We ran v2-sregTM on α-TiAu and found that its computed band gap is 0.0 eV.
When HfRuRh2B in No. 123 is calculated with DFT-HSE06, the computed band gap is 0.0 eV.
We ran sX-LDA on CuAuCdSiTe4 in I-4 and found that its computed band gap is 0.9 eV.
When MgZrN2 in No. 141 (-2% biaxial strain in the (001) plane) is calculated with GLLB-SC, the computed band gap is 2.2 eV.
When BaPbTe2 in R-3m is calculated with WC, the computed band gap is 1.5 eV.
We ran r2SCAN+SOC on Ba2P in No. 141 and found that its computed band gap is 0.0 eV.
When La5LiS8 in No. 82 is calculated with B1WC, the computed band gap is 2.8 eV.
When zinc-blende MgSe in F-43m (+2% biaxial strain in the (110) plane) is calculated with DD-r2SCANH, the computed band gap is 4.2 eV. In the lab, unstrained MgSe (zinc blende, F-43m) shows a band gap of 4.05 eV (300 K).
When Ag5In in No. 189 is calculated with DFT-HSE06, the computed band gap is 0.0 eV.
We ran optB88-vdW on Ag3As11 in No. 8 (-1% biaxial strain in the (001) plane) and found that its computed band gap is 0.4 eV.
We ran HLE16 on xenotime-type lutetium orthophosphate and found that its computed band gap is 7.3 eV. Experimentally, LuPO4 (I41/amd) has an optical gap of 8.6 eV (host exciton creation energy).
We ran rSCAN on LiNbO3-type ZnSnO3 in R3c and found that its computed band gap is 2.0 eV. In the lab, it shows a band gap of 3.4 eV.